First-principles data

* Hf2N (space group R-3m): GGA-PBEsol (remark: without LO-TO splitting) maximum zone-center phonon frequency (no LO-TO splitting) 564 1/cm
* antifluorite Na2O: GGA-PBEsol (remark: without LO-TO splitting) maximum zone-center phonon frequency (no LO-TO splitting) 281 1/cm
* MgS (space group R3m, No. 160): r²SCAN (remark: without LO-TO splitting) maximum zone-center phonon frequency (no LO-TO splitting) 424 1/cm [experiment: MgS (Fm-3m): highest zone-centre phonon 240 cm⁻¹ (infrared spectroscopy)]
* CaZnGa (space group P63/mmc), at 0.5 GPa: r²SCAN (remark: without LO-TO splitting) maximum zone-center phonon frequency (no LO-TO splitting) 206 1/cm
* LaCu2Ga3 (space group P6/mmm, No. 191), +0.8% equibiaxial strain in (10-10): r²SCAN (remark: without LO-TO splitting) maximum zone-center phonon frequency (no LO-TO splitting) 241 1/cm
* ZnGa2Te4 (space group P-42m, No. 111), lattice fixed to that of ZnAl2Te4: GGA-PBEsol (remark: without LO-TO splitting) maximum zone-center phonon frequency (no LO-TO splitting) 225 1/cm
* LaNiAl2 (space group Cmcm, No. 63): GGA-PBEsol (remark: without LO-TO splitting) maximum zone-center phonon frequency (no LO-TO splitting) 354 1/cm
* RbCdClBr2 (space group P21/m, No. 11), +1.5% (001) biaxial strain, out-of-plane dimension fixed: r²SCAN (remark: without LO-TO splitting) maximum zone-center phonon frequency (no LO-TO splitting) 251 1/cm